Within PBE+D3(BJ), ZnO (F-43m) is found to have an average volume per atom of 12 Å3/atom. As measured, ZnO (P63mc) has a volume of 11.90 Å³/atom (298 K, diffraction).
Within r²SCAN, cubic Nb<sub>3</sub>Sn is found to have an average volume per atom of 19 Å3/atom. Experiment gives it a volume of 18.42 Å³/atom (diffraction).
Within GGA-PBEsol, hexagonal AlRhCu<sub>6</sub> (P-6m2) is found to have an average volume per atom of 12 Å3/atom.
Within GGA-PBE, cubic BeZn<sub>3</sub>S<sub>4</sub> (P-43m) is found to have an average volume per atom of 19 Å3/atom.
KNa3Mg4Sb4 (I4mm) was studied in PET-OMAD-S (machine-learned potential), where its average volume per atom equals 28 Å3/atom.
Within LDA, Cu3Au-type ZrIr<sub>3</sub> ((001) biaxial strain, ε = -1.5%) is found to have an average volume per atom of 15 Å3/atom. As measured, unstrained ZrIr3 (Pm-3m) has a volume of 15.29 Å³/atom (diffraction).
Within r²SCAN+D4, MgO (Fm-3m) (at 3 GPa) is found to have an average volume per atom of 9 Å3/atom. As measured, MgO (Fm-3m) at ambient pressure has a volume of 9.34 Å³/atom (296 K, diffraction).
Within PBEsol+D3(BJ), GaAlAs2 (P3m1) is found to have an average volume per atom of 22 Å3/atom.
LaBi3 (Pm-3m) was studied in PET-OMAD-S (machine-learned potential), where its average volume per atom equals 31 Å3/atom.
cubic InB<sub>3</sub>N<sub>4</sub> (P-43m) was studied in GGA-PBE, where its average volume per atom equals 8 Å3/atom.
Within GGA-PBE, 3C-SiC (uniaxially strained by -3% along [001]) is found to have an average volume per atom of 10 Å3/atom. Experimentally, unstrained SiC (F-43m) has a volume of 10.35 Å³/atom (diffraction).
KCaF<sub>3</sub> fluoroperovskite (Pm-3m) was studied in GGA-PBEsol, where its average volume per atom equals 17 Å3/atom.
InAlN2 (P3m1) was studied in PET-OMat-S (machine-learned potential), where its average volume per atom equals 13 Å3/atom.
Within MEAM (force field), 3C-Ag (under 4.5 GPa) is found to have an average volume per atom of 16 Å3/atom. As measured, Ag (Fm-3m) at ambient pressure has a volume of 17.05 Å³/atom (293 K, diffraction).
Within PET-MAD-S 1.6 (machine-learned potential), trigonal BaCa<sub>2</sub>Sb<sub>2</sub> (P-3m1) is found to have an average volume per atom of 39 Å3/atom.
rosiaite-type PbSb<sub>2</sub>O<sub>6</sub> ((0001) biaxial strain, ε = -1%) was studied in GGA-PBEsol, where its average volume per atom equals 15 Å3/atom. Measurements on unstrained PbSb2O6 (P-31m) find a volume of 14.54 Å³/atom (diffraction).
Within LDA, rhombohedral LiNO3 (lithium nitrate) (R-3c, rhombohedral) is found to have an average volume per atom of 9 Å3/atom.
Cs2AgBiBr6 (Fm-3m) (at 1.5 GPa) was studied in GGA-PBEsol, where its average volume per atom equals 33 Å3/atom.
hexagonal LaRu<sub>2</sub> (P6/mmm) was studied in GGA-PBE, where its average volume per atom equals 23 Å3/atom. As measured, LaRu2 (Fd-3m) has a volume of 19.05 Å³/atom (diffraction).
Within GGA-PBE, Ti<sub>2</sub>AlC MAX phase is found to have an average volume per atom of 14 Å3/atom.
Within PET-MAD-S 1.6 (machine-learned potential), Ti<sub>2</sub>CS MAX phase is found to have an average volume per atom of 12 Å3/atom. In experiments on it, the volume is 12.49 Å³/atom (diffraction).
Within r²SCAN, tetragonal Nb<sub>2</sub>Hf<sub>2</sub>C<sub>3</sub> (I4/mmm) is found to have an average volume per atom of 13 Å3/atom.
rhombohedral B<sub>4</sub>C<sub>3</sub> (R-3m) was studied in revPBE, where its average volume per atom equals 6 Å3/atom.
Within GGA-PBEsol, perovskite KMgF3 (Pm-3m) (at 6 GPa) is found to have an average volume per atom of 12 Å3/atom. Measurements on KMgF3 (Pm-3m) at ambient pressure find a volume of 12.67 Å³/atom (diffraction).
Within LDA, AlB2-type YB<sub>2</sub> (P6/mmm) is found to have an average volume per atom of 12 Å3/atom. In experiments on it, the volume is 11.98 Å³/atom (diffraction).
hexagonal IrPt (P-6m2) was studied in GGA-PBEsol, where its average volume per atom equals 15 Å3/atom.
Within GGA-PBEsol, TaN (P63/mmc) is found to have an average volume per atom of 10 Å3/atom. In the lab, TaN (P63/mmc) shows a volume of 9.89 Å³/atom (diffraction).
Within GGA-PBEsol, hexagonal NbVRuC (P-6m2) is found to have an average volume per atom of 12 Å3/atom.
B1 SrSe was studied in r²SCAN, where its average volume per atom equals 31 Å3/atom. When SrSe (Fm-3m) is measured, the volume is 30.23 Å³/atom (diffraction).
Within SevenNet-l3i5 (machine-learned potential), zinc-blende AlAs (F-43m) is found to have an average volume per atom of 24 Å3/atom. When AlAs (F-43m) is measured, the volume is 22.67 Å³/atom (diffraction).
hcp Re (P63/mmc) (-1.5% biaxial strain in the (10-10) plane) was studied in EAM (force field), where its average volume per atom equals 14 Å3/atom. Measurements on unstrained Re (P63/mmc) find a volume of 14.71 Å³/atom (diffraction).
cubic Sr<sub>4</sub>S<sub>3</sub>O (Pm-3m) was studied in PET-OMAD-S (machine-learned potential), where its average volume per atom equals 25 Å3/atom.